First-principles data

Compound; Space group; Case; Theory; Remark; Conduction-band effective mass [m₀]; expt.
ordered Ge0.125Si0.875; Amm2; -0.5% biaxial strain in the (100) plane; GFN1-xTB (tight binding); doubtful: the gap is so narrow that the bands may be inverted; 0.29; -
NaYF4; R-3m; -; rVV10; -; 0.55; -
LiCrS2; C2/m; -; LDA; doubtful; 0.62; -
Y3Si6N11; P4bm; -; PBE; doubtful; 1.04; -
SnS2; I4/m; -1.5% uniaxial strain along [001]; PBEsol; -; 0.17; -
ordered CdSe0.25Te0.75; Pmm2; -4.5% biaxial strain in the (100) plane, other dimensions held; WC; -; 0.06; -
ordered WS0.75Se1.25; P3m1; -2% biaxial strain in the (0001) plane; GFN1-xTB (tight binding); doubtful: it relaxed to a cell whose proportions differ from the given one's by over 8%; 0.60; -
defect chalcopyrite CdGa2Se4; I-4; -3% biaxial strain in the (001) plane, other dimensions held; LDA; -; 0.13; unstrained CdGa2Se4 (I-4): electron mass 0.14 m_e (single crystal, 13 K, analysis of measured exciton spectra)
cubic LaAlO3; Pm-3m; +2.25% shear strain between [001] and [110]; r2SCAN; -; 0.55; -
ordered PbZr0.5Ti0.5O3; P4/mmm; -; PBEsol; doubtful; 0.75; -
ZrSiO4; I41/amd; +1.5% biaxial strain in the (001) plane; PBEsol; doubtful; 3.07; -
ordered SrHf0.5Ti0.5O3; Amm2; +1.5% biaxial strain in the (001) plane; LDA; doubtful: the differences between the cells may be largely numerical noise or rounding; 2.47; -